At the r²SCAN level, zinc tantalate in #44 shows a V/N of 12 Å^3/atom. As measured, ZnTa2O6 (Pbcn) has a volume of 11.32 Å³/atom (diffraction).